First-principles data

ZrSn2Te6 in P-31c by MVS → density of states within about 0.4 eV of the Fermi energy 0.426 states/eV per atom
Ir21B6Sn2 in Fm-3m by MACE-MPA-0 (machine-learned potential) → vL (polycrystal) 4.714 km s⁻¹, shear sound speed (polycrystalline) 2.054 km s⁻¹, Debye temperature from elastic constants 293.2 K
Li2CaAg2Sb2 in R-3m by PET-OMAD-S (machine-learned potential) → compression modulus 47 GPa
W2GaC in R3m by DFT-PBEsol → elastic stiffness coefficient c13 219.8 GPa, elastic stiffness coefficient c33 366.1 GPa, elastic stiffness coefficient c44 140.2 GPa, Poisson's ratio (Voigt–Reuss–Hill average) 0.314, vL (polycrystal) 4.856 km s⁻¹, shear sound speed (polycrystalline) 2.530 km s⁻¹
WMoRuNi in Pmm2, +0.8% uniaxial strain along [010] by DFT-r2SCAN → calculated band-gap energy 0.00 eV
Cd4SSe2Te in P-4m2 by TASK → electron band mass 0.15 m_e
W3ZrS6Te2 in Imm2, -2% uniaxial strain along [001] by r2SCAN+D3(BJ) → a 3.353 Å, lattice constant b 25.98 Å, c 5.691 Å, density ρ 7.303 g cm⁻³, mean nearest-neighbour distance 2.467 Å, smallest first-neighbour distance of tellurium 2.714 Å
TaCuAl in Imma by r2SCAN+rVV10 → calculated band-gap energy 0.00 eV
VSi2C3 in Cmc2_1, Cmc21 order with 56% unlike pairs by optB86b-vdW → density of states within about 0.4 eV of the Fermi energy 0.420 states/eV per atom, DOS spin polarization near EF 71.04 %, largest local magnetic moment (spin contribution) 0.913 μB
C11H15AgCl2N2O2 in P1 by r2SCAN+D3(BJ)-ATM → atomic volume 9.9 Å3/atom
ordered PbS0.25Te0.75 in P4/mmm, +2% uniaxial strain along [001] by GFN1-xTB (tight binding) → atomic volume 29.2 Å3/atom
Ca3Fe2O5Br2 in I4/mmm, -3% biaxial strain in the (001) plane by r2SCAN+D3(BJ) (remark: doubtful: the k-mesh, or the interpolation on it, may be too coarse) → magnetic moment per atom 0.72 μB/atom
Sc2RuAu in Pm-3m by PET-OMAD-S (machine-learned potential) → compression modulus 127 GPa
MgTi2O4 in Cmcm, -1.5% biaxial strain in the (001) plane by GFN1-xTB (tight binding) → atomic volume 8.6 Å3/atom
SnCd3SeTe3 in Amm2 by DFT-PBEsol → calculated band-gap energy 0.00 eV
Mg3P2O8 in Cmce, +2% biaxial strain in the (001) plane by PET-MAD-S 1.6 (machine-learned potential) → atomic volume 10.1 Å3/atom; vs experiment: unstrained Mg3P2O8 (P21/c): volume = 12.18 Å³/atom (diffraction)
SnSb2Se2Te2 in I-4m2 by DFT-PBEsol (remark: doubtful) → density of states within about 0.2 eV of the Fermi energy 0.325 states/eV per atom
Ca2MgZnN in P4/mmm by DFT (LDA) → compression modulus 68 GPa
ZrAl2N in Cmmm, on the lattice of ZrTi2N by DFT-PBEsol → mean nearest-neighbour distance 2.134 Å, ⟨dNN⟩ (Al site, 2-fold coordination) 2.077 Å
Mg2HgZnTe4 in R3m by PET-OMat-S (machine-learned potential) (remark: without LO-TO splitting) → highest-frequency Γ mode without LO–TO splitting 270 1/cm
Mo3VS8 in P6_3/mmc by DFT-HSE06 (remark: doubtful: it includes the strain energy of another functional's geometry) → total energy with respect to the Pmm2-ordered phase 6.459 meV per atom
HfPd in P4/nmm, -1.5% biaxial strain in the (110) plane by DFT (LDA) → calculated band-gap energy 0.00 eV
TiCr2Ag9 in P4/mmm by DFT-PBEsol → calculated band-gap energy 0.00 eV
Mo3NbW2Ag2 in Pmm2, at 3 GPa by optB88-vdW → density of states within about 0.2 eV of the Fermi energy 0.973 states/eV per atom
Ag2Al in Cmmm, -0.5% uniaxial strain along [010] by rMS-RPBEl → calculated band-gap energy 0.00 eV
Y3FeInS7 in P6_3, on the lattice of La3FeInS7 by PBEsol+DMFT → largest lasting magnetic moment of any d shell in the paramagnetic regime 3.738 μB, maximum short-time (τ = 0) d-shell moment 3.784 μB
Au5Cu3 in I4mm by DFT-PBEsol (remark: without LO-TO splitting) → highest-frequency Γ mode without LO–TO splitting 207 1/cm
Ta2Ni3 in P4/nmm, +1% biaxial strain in the (001) plane by DFT (LDA) → density of states within about 0.2 eV of the Fermi energy 0.496 states/eV per atom, elastic strain energy 3.329 meV per atom, mean in-plane stress (negative in compression) 4.191 GPa
PdCuSn4 in P4/mmm, +0.75% uniaxial strain along [001] by DFT-r2SCAN → atomic volume 22.4 Å3/atom
Au2In3Bi2 in Fmm2 by DFT-PBEsol → atomic volume 23.9 Å3/atom
beta-Zr in Im-3m by PBEsol+SOC → atomic volume 21.8 Å3/atom; vs experiment: volume = 23.72 Å³/atom (diffraction)
In3Ga3P5As in P3m1, +2% uniaxial strain along [1-100] by DFT-r2SCAN → average lateral strain -0.483 %